{"formula": "BaSrBiSbO₆", "sg": "#146", "xc": "HISS", "theoretical widest gap in the density of states around E_F [eV]": 3.635, "theoretical electronic gap between occupied and empty levels [eV]": 3.635}
{"formula": "orthorhombic LaScO₃", "sg": "#62", "case": "P(O) defect (5-fold site), dopant: P, 8.33%", "xc": "optB86b-vdW", "theoretical widest gap in the density of states around E_F [eV]": 1.742, "theoretical electronic gap between occupied and empty levels [eV]": 0.104, "observed": "undoped LaScO3 (Pnma): band gap 6.0 eV (onset of optical conductivity)"}
{"formula": "MgHgZn₄S₆", "sg": "#156", "case": "neutral v(S) defect (site 2 of 6), periodic cell with 36 atoms", "xc": "DFT-HSE06", "theoretical widest gap in the density of states around E_F [eV]": 1.926, "theoretical electronic gap between occupied and empty levels [eV]": 1.926}
{"formula": "H4FeO2Br2", "sg": "C2/m", "xc": "M06-SX", "remark": "doubtful", "theoretical widest gap in the density of states around E_F [eV]": 4.530}
{"formula": "RbBe4As3", "sg": "P4/mmm", "xc": "OFR2", "theoretical widest gap in the density of states around E_F [eV]": 0.699, "theoretical electronic gap between occupied and empty levels [eV]": 0.699}
{"formula": "GaAl₄B₃P₈", "sg": "#8", "xc": "HSEsol", "theoretical widest gap in the density of states around E_F [eV]": 1.394, "theoretical electronic gap between occupied and empty levels [eV]": 1.394}
{"formula": "Sn₂Ge₂SSe₇", "sg": "#6", "case": "Al(Ge) defect (next to 2 S and 4 Se), on 1 of 4 sublattice sites", "xc": "HSE06+D3(BJ)", "theoretical widest gap in the density of states around E_F [eV]": 0.270, "theoretical electronic gap between occupied and empty levels [eV]": 0.000}
{"formula": "Sr₃CuPtO₆", "sg": "#15", "xc": "optPBE-vdW", "remark": "not the ground state", "theoretical widest gap in the density of states around E_F [eV]": 1.277, "theoretical electronic gap between occupied and empty levels [eV]": 0.371}
{"formula": "wurtz-stannite MgCu₂SiS₄", "case": "Ti(Si) defect, on 1 of 4 sublattice sites", "xc": "HSEsol", "theoretical widest gap in the density of states around E_F [eV]": 2.465, "theoretical electronic gap between occupied and empty levels [eV]": 2.465, "observed": "undoped MgCu2SiS4 (orthorhombic, Pmn21): band gap 3.2 eV"}
{"formula": "Mg2Cd2S3Se", "sg": "R3m", "xc": "DFT (LDA)", "theoretical widest gap in the density of states around E_F [eV]": 1.095, "theoretical electronic gap between occupied and empty levels [eV]": 1.095}
{"formula": "Mg3Cd3S2Te4", "sg": "P1", "case": "neutral Te-on-Cd antisite (site 1 of 3), 36-atom cell", "xc": "DFT-HSE06", "theoretical widest gap in the density of states around E_F [eV]": 1.647, "theoretical electronic gap between occupied and empty levels [eV]": 1.647}
{"formula": "Mg₂Cd₂STe₃", "sg": "#5", "case": "As(Te) defect (site 2 of 2), on 1 of 12 sublattice sites", "xc": "GW (G₀W₀@r2SCAN)", "theoretical widest gap in the density of states around E_F [eV]": 1.251, "theoretical electronic gap between occupied and empty levels [eV]": 0.807}
{"formula": "Cs₂TlTiCl₆", "sg": "#225", "case": "Ru(Ti) defect, on 1 of 4 sublattice sites", "xc": "DFT-PBEsol", "theoretical widest gap in the density of states around E_F [eV]": 1.710, "theoretical electronic gap between occupied and empty levels [eV]": 0.000}
{"formula": "In₄Ga₄P₃As₅", "sg": "#6", "case": "neutral As(In) defect (site 4 of 4), periodic cell with 32 atoms", "xc": "DFT-HSE06", "theoretical widest gap in the density of states around E_F [eV]": 0.814, "theoretical electronic gap between occupied and empty levels [eV]": 0.814}
{"formula": "AgAlSiS₄", "sg": "#82", "case": "Ga(Al) defect, on 1 of 5 sublattice sites", "xc": "DFT-r2SCAN", "theoretical widest gap in the density of states around E_F [eV]": 3.144, "theoretical electronic gap between occupied and empty levels [eV]": 3.144}
{"formula": "Ga₂AsSb", "sg": "#31", "xc": "evGW0@r2SCAN", "theoretical widest gap in the density of states around E_F [eV]": 0.917, "theoretical electronic gap between occupied and empty levels [eV]": 0.917, "observed": "GaAs0.5Sb0.5 (alloy, F-43m): band gap 0.81 eV"}
{"formula": "GeSb₄Se₇", "sg": "#164", "case": "S(Se) defect (site 1 of 4), on 1 of 21 sublattice sites", "xc": "r2SCAN+rVV10", "theoretical widest gap in the density of states around E_F [eV]": 0.228, "theoretical electronic gap between occupied and empty levels [eV]": 0.228}
{"formula": "Pb6SSeTe4", "sg": "P1", "case": "neutral S interstitial, 36-atom cell", "xc": "DFT-HSE06", "theoretical widest gap in the density of states around E_F [eV]": 0.808, "theoretical electronic gap between occupied and empty levels [eV]": 0.808}
{"formula": "Li2MgRuO4", "sg": "P2/m", "xc": "DFT-HSE06", "remark": "doubtful", "theoretical widest gap in the density of states around E_F [eV]": 1.926}
{"formula": "famatinite-type InGa₃N₄", "case": "neutral Fᵢ defect, periodic cell with 32 atoms", "xc": "DFT-PBEsol", "theoretical widest gap in the density of states around E_F [eV]": 1.044, "theoretical electronic gap between occupied and empty levels [eV]": 0.000, "observed": "InGa3N4 (alloy, P63mc): band gap 2.55 eV (film, 105 nm, 295 K, optical transmission)"}
{"formula": "Pb₄CdS₅", "sg": "#71", "case": "neutral Pbᵢ defect, periodic cell with 30 atoms", "xc": "DFT-HSE06", "theoretical widest gap in the density of states around E_F [eV]": 0.597, "theoretical electronic gap between occupied and empty levels [eV]": 0.597}
{"formula": "Hg₂Zn₄S₅Se", "sg": "#156", "case": "Ga(Hg) defect (site 1 of 2), on 1 of 6 sublattice sites", "xc": "rev-vdW-DF2", "theoretical widest gap in the density of states around E_F [eV]": 0.289, "theoretical electronic gap between occupied and empty levels [eV]": 0.000}
{"formula": "Mg₂CuAlSe₄", "sg": "#121", "case": "Zn(Mg) defect, on 1 of 8 sublattice sites", "xc": "TM", "theoretical widest gap in the density of states around E_F [eV]": 1.610, "theoretical electronic gap between occupied and empty levels [eV]": 1.610}
{"formula": "Rb₂CuTaSe₄", "sg": "#2", "case": "Zn(Cu) defect, on 1 of 4 sublattice sites", "xc": "DSH", "theoretical widest gap in the density of states around E_F [eV]": 2.270, "theoretical electronic gap between occupied and empty levels [eV]": 1.085, "net spin magnetization integrated over the cell [Bohr magnetons]": 1, "highest spin magnetic moment among all atomic sites [Bohr magnetons]": 0.506}
{"formula": "Ga₇P₂As₃Sb₂", "sg": "#160", "case": "N(P) defect (site 1 of 2), dopant: N, 12.5%", "xc": "LC-ωPBE", "theoretical widest gap in the density of states around E_F [eV]": 4.064, "theoretical electronic gap between occupied and empty levels [eV]": 4.064}
{"formula": "CuAu-type CuInS₂", "case": "Sb(In) defect, dopant: Sb, 25%", "xc": "DFT-HSE06", "theoretical widest gap in the density of states around E_F [eV]": 0.627, "theoretical electronic gap between occupied and empty levels [eV]": 0.627, "observed": "undoped CuInS2 (chalcopyrite): band gap 1.5 eV (direct, rounded value)"}
{"formula": "Rb₄IrO₄", "sg": "#12", "xc": "r2SCAN+rVV10", "theoretical widest gap in the density of states around E_F [eV]": 0.939, "theoretical electronic gap between occupied and empty levels [eV]": 0.939}
{"formula": "Zn6S5Se", "sg": "Pm", "case": "neutral S vacancy (site 5 of 5), 24-atom cell", "xc": "DFT-HSE06", "theoretical widest gap in the density of states around E_F [eV]": 2.267, "theoretical electronic gap between occupied and empty levels [eV]": 2.267}
{"formula": "InGa₆As₇", "sg": "#160", "case": "neutral v(Ga) defect (site 1 of 6), periodic cell with 42 atoms", "xc": "DFT-HSE06", "theoretical widest gap in the density of states around E_F [eV]": 0.239, "theoretical electronic gap between occupied and empty levels [eV]": 0.000, "net spin magnetization integrated over the cell [Bohr magnetons]": 1, "highest spin magnetic moment among all atomic sites [Bohr magnetons]": 0.223}
{"formula": "rutile (TiO₂)", "case": "Ni(Ti) defect, on 1 of 16 sublattice sites", "xc": "DFT-PBEsol", "theoretical widest gap in the density of states around E_F [eV]": 0.817, "theoretical electronic gap between occupied and empty levels [eV]": 0.546, "observed": "undoped TiO2 (rutile, P42/mnm): band gap 3.0 eV (direct)"}
{"formula": "HfZrO₄", "sg": "#109", "case": "neutral v(O) defect (site 2 of 5), periodic cell with 48 atoms", "xc": "PBE0-1/3", "theoretical widest gap in the density of states around E_F [eV]": 3.559, "theoretical electronic gap between occupied and empty levels [eV]": 3.345}
{"formula": "GeO", "case": "2D sheet", "xc": "HISS", "theoretical widest gap in the density of states around E_F [eV]": 4.110, "theoretical electronic gap between occupied and empty levels [eV]": 4.110}